DFT results

Task: estimate the HSEsol result for Ga substituting for Ge in Sr3GeO5 (I4/mcm) (1 in 4).
Answer: calculated largest spacing between adjacent energy levels near the Fermi level 4.239 eV, calculated E$_{LUMO}$ − E$_{HOMO}$ 0.000 eV, net spin magnetisation per cell 1 Bohr magnetons and largest atomic spin magnetic moment 0.248 Bohr magnetons

Task: estimate the LDA result for antimony incorporated on the calcium sublattice (SbCa) in monoclinic CaSn$_{2}$Se$_{3}$ (C2/m) (1/5 substitution).
Answer: calculated largest spacing between adjacent energy levels near the Fermi level 0.218 eV and calculated E$_{LUMO}$ − E$_{HOMO}$ 0.000 eV

Task: estimate the HSE12 result for sulfur incorporated on the tellurium sublattice (STe) in orthorhombic silicon monotelluride (Cmc2$_{1}$) (dopant: S, 12.5%).
Answer: calculated largest spacing between adjacent energy levels near the Fermi level 1.281 eV and calculated E$_{LUMO}$ − E$_{HOMO}$ 1.281 eV
When undoped SiTe (amorphous) is measured, the optical gap is 1.24 eV (mobility edge to mobility edge transition, pump-probe reflectivity).

Task: estimate the HSE06 result for orthorhombic InGa$_{3}$P$_{3}$As (Amm2).
Answer: calculated largest spacing between adjacent energy levels near the Fermi level 1.759 eV and calculated E$_{LUMO}$ − E$_{HOMO}$ 1.759 eV

Task: estimate the rSCAN result for niobium incorporated on the germanium sublattice (NbGe) in monoclinic strontium orthogermanate (P2$_{1}$/c) (1/4 substitution).
Answer: calculated largest spacing between adjacent energy levels near the Fermi level 3.421 eV and calculated E$_{LUMO}$ − E$_{HOMO}$ 0.541 eV

Q: What does PBEsol give for Se substituting for S (3-fold site) in a sheet of Sc2S3 (1 in 21)?
A: The calculated largest spacing between adjacent energy levels near the Fermi level is 1.753 eV and the calculated E$_{LUMO}$ − E$_{HOMO}$ is 1.753 eV.

Q: What does HSE06 give for Au substituting for Hg (next to 4 Se) in Cs2Hg3Se4 (C2/m) (1 in 12)?
A: The calculated largest spacing between adjacent energy levels near the Fermi level is 1.168 eV, the calculated E$_{LUMO}$ − E$_{HOMO}$ is 0.753 eV, the net spin magnetisation per cell is 1 Bohr magnetons and the largest atomic spin magnetic moment is 0.226 Bohr magnetons.
Experiment gives undoped Cs2Hg3Se4 (Ibam) an optical gap of 2.1 eV (at an unstated temperature).

Task: estimate the DD-r2SCANH result for a neutral vacancy on the chlorine sublattice (VCl) in tetragonal Na$_{2}$H$_{4}$AlO$_{4}$Cl (P4/nmm) (cell size N$_{atoms}$ = 48).
Answer: calculated largest spacing between adjacent energy levels near the Fermi level 5.711 eV, calculated E$_{LUMO}$ − E$_{HOMO}$ 2.532 eV, net spin magnetisation per cell 1 Bohr magnetons and largest atomic spin magnetic moment 0.033 Bohr magnetons